Computed values

According to DFT-r2SCAN, Rb2TiF6 (P-3m1) has a volume per atom of 16 Å3/atom. According to r2SCAN+rVV10, orthorhombic NpO3F (No. 63) has a volume per atom of 15 Å3/atom. At the DFT-PBE level, orthorhombic SnPt2K2 (No. 71) shows a volume per atom of 28 Å3/atom. At the DFT-r2SCAN level, Chevrel phase Mo6InS8 shows a volume per atom of 19 Å3/atom. At the DFT-r2SCAN level, cubic CuLiSb (No. 216) shows a volume per atom of 18 Å3/atom. At the DFT-r2SCAN level, Ru2Os2B3 (R3m) shows a volume per atom of 11 Å3/atom. At the r2SCAN+rVV10 level, tetragonal ordered Cs0.5Li0.5Br (No. 129) shows a volume per atom of 32 Å3/atom. According to DFT-r2SCAN, orthorhombic WBi2O6 (No. 41) has a volume per atom of 14 Å3/atom. Measurements on WBi2O6 (Pca21) find a volume of 13.55 Å³/atom (diffraction).